Simulation summary

WRe2OsC2 in P3m1, No. 156
functional: r2SCAN
magnetic moment per atom: 0.0 Bohr magnetons per atom

LiBaSr2Sc2GaAs2O5 in I-4m2
functional: r2SCAN
incompressibility: 86 GPa

W3Sn2 in P-3m1, No. 164
functional: r2SCAN
E_f: 0.0 eV atom⁻¹

Sc4N in R-3m
functional: r2SCAN
remark: the magnetic order is undecided
maximum local moment m_max: 0.45 μ_B
saturation magnetic polarisation Js: 0.23 T
abs((N_↑ − N_↓)/(N_↑ + N_↓)) at EF: 15 %
E(lowest non-FM order) − E(FM): 1 meV per magnetic atom

LaBiO2 in R-3m, No. 166
functional: r2SCAN+rVV10
theoretical energy band gap: 0.0 eV

CoSe in P-3m1, No. 164
functional: r2SCAN+rVV10
remark: the magnetic order is undecided
maximum local moment m_max: 2.01 μ_B
saturation magnetic polarisation Js: 0.00 T

K2SiO3 in Cmcm, No. 63
functional: r2SCAN
E_f: -2.5 eV atom⁻¹
expt.: K2SiO3 (phase not stated): formation enthalpy -1545.1 kJ/mol (298 K)

TiMn3RuP4 in Pnma, No. 62
functional: r2SCAN+rVV10
E_f: -0.7 eV atom⁻¹

Cs2TeI4Cl2 in C2/m, No. 12
functional: r2SCAN
incompressibility: 9 GPa

ThB2 in P6/mmm
functional: r2SCAN
ρ: 10.30 g/cm³
formation energy with respect to competing phases: 58 meV per atom
atomisation energy per atom: 6.57 eV atom⁻¹
DOS at the Fermi level: 0.24 per eV per atom

ZrTiVMn3(0001) surface in P-3m1, No. 164
functional: r2SCAN
surface energy γ: 2.3 J m-2

BaCo2O4 in Cmc21
functional: HSE06
maximum local moment m_max: 2.82 μ_B
saturation magnetic polarisation Js: 0.00 T
E(lowest non-FM order) − E(FM): -223 meV per magnetic atom

CuBi in Cmcm
functional: optB86b-vdW
ρ: 9.78 g/cm³
formation energy with respect to competing phases: 145 meV per atom
DOS at the Fermi level: 0.40 per eV per atom

β-Be3N2
functional: r2SCAN+rVV10
theoretical energy band gap: 4.0 eV
expt.: Be3N2 (Ia-3): band gap 3.8 eV (film, ellipsometry)

CdIn2P2Te in Imm2, No. 44, light: sun, lifetime: 1, gap: HSE06, bands: semilocal
functional: AMSET (on r2SCAN's bands)
μe in the photovoltaic cell: 1560.7 cm²/(V s)
μh in the photovoltaic cell: 143.4 cm²/(V s)

Ti7Si3 in Im-3m, No. 229
functional: r2SCAN
average volume per atom: 17 Å³/atom

Si5C2F12 in P-43m
functional: HSE06
theoretical energy band gap: 7.8 eV

ZrFe5Ge in P4/nmm, No. 129
functional: r2SCAN
magnetic moment per atom: 1.9 Bohr magnetons per atom

SrLa3Y3HfO12 in P1
functional: HSE06
theoretical smallest direct band-gap energy Eg,dir: 6.12 eV
theoretical SOC-corrected band gap: 6.10 eV

MgVO2 in Fd-3m, No. 227
functional: a test of r2SCAN+U's magnetic order (no splitting calculated)
remark: not an altermagnet
HSE06 mean altermagnetic band splitting: 0.000 eV

BaRuI6 in P-1, No. 2
functional: r2SCAN
remark: the magnetic order is undecided
maximum local moment m_max: 0.89 μ_B
saturation magnetic polarisation Js: 0.00 T
abs((N_↑ − N_↓)/(N_↑ + N_↓)) at EF: 0.00 %

MnPdZn in P4/mmm, No. 123
functional: r2SCAN
average volume per atom: 14 Å³/atom

Th8PaNi18Ir27 in P6/mmm, No. 191
functional: r2SCAN
theoretical energy band gap: 0.0 eV

YPaFe4 in F-43m, No. 216
functional: r2SCAN
maximum local moment m_max: 2.46 μ_B
saturation magnetic polarisation Js: 0.78 T
abs((N_↑ − N_↓)/(N_↑ + N_↓)) at EF: 54 %

TaMoCrC in P4/nmm, No. 129
functional: r2SCAN
maximum local moment m_max: 2.91 μ_B
saturation magnetic polarisation Js: 0.00 T
abs((N_↑ − N_↓)/(N_↑ + N_↓)) at EF: 0.00 %

ZrW2B6 in R-3m, No. 166
functional: PBEsol
shear modulus of elasticity: 235 GPa
elastic modulus: 560 GPa

In2HfO5 in P-1, No. 2
functional: r2SCAN
ρ: 7.97 g/cm³
formation energy with respect to competing phases: 103 meV per atom
atomisation energy per atom: 5.65 eV atom⁻¹

Hf2TiNi9(02-21) surface in R-3m, No. 166, treated as non-magnetic
functional: r2SCAN
electron work function: 4.5 eV

Rh2O3(II)-type Fe2O3 in Pbcn, No. 60
functional: HSE06
theoretical energy band gap: 3.1 eV
expt.: Fe2O3 (hematite, R-3c): band gap 2.1 eV (n-type)

Ga2B3 in Cmmm, No. 65
functional: r2SCAN
magnetic moment per atom: 0.0 Bohr magnetons per atom

TiTaCo6(331) surface in Fm-3m, No. 225
functional: r2SCAN
surface energy γ: 2.8 J m-2

GaSnO2 in P63/mmc, No. 194
functional: r2SCAN+rVV10
ρ: 7.16 g/cm³
formation energy with respect to competing phases: 309 meV per atom
atomisation energy per atom: 4.45 eV atom⁻¹
DOS at the Fermi level: 0.10 per eV per atom